Simulation summary

Formula; Space group; System; experiment; Theory; Remark; Result
ScCoSn; Fmmm; (110) surface, 4.6 Å film; -; GGA-PBE; -; work function φ 3.70 eV
ordered Ga0.2Al0.8Sb; R3m; (11-20) slab, 4.4 Å slab; -; LDA; -; IP 5.13 eV
ordered SnS1.5Se0.5; Pm; -; -; PBE+D3(BJ); -; "lattice parameter a 5.856 Å; lattice parameter b 3.708 Å; cell parameter along the c axis 6.414 Å; ρ_calc 4.919 g cm⁻³; average distance from each atom to its closest neighbor 2.604 Å; conventional-cell β 90.04 deg"
ordered GeS0.5Se0.5; P2_1/m; -; GeS0.5Se0.5 (alloy, Pnma): band gap = 1.28 eV (optical absorption); LDA; -; calculated energy band gap 0.66 eV
ScAl2InO6; R3; -; -; GGA-PBE; doubtful: it includes the strain energy of another functional's geometry; formation energy -2.69 eV atom⁻¹
orthorhombic nickel monogermanide; -; (010) slab, 6.9 Å slab; -; GGA-PBEsol; -; work function φ 4.69 eV
ordered Ta0.8Nb0.2N; P-6m2; neutral V(N) defect (site 3 of 3), supercell of 40 atoms; -; GGA-PBEsol; -; DOS within ~0.4 eV of EF 0.166 states/eV per atom
Sn4Ge3C; P-43m; -; -; GGA-PBEsol; -; "ρ_calc 5.863 g cm⁻³; average distance from each atom to its closest neighbor 2.413 Å; lattice parameter a 5.844 Å; mean separation ⟨d⟩ between germanium and its 4 closest neighbors 2.621 Å; mean separation ⟨d⟩ between carbon and its 4 closest neighbors 2.289 Å"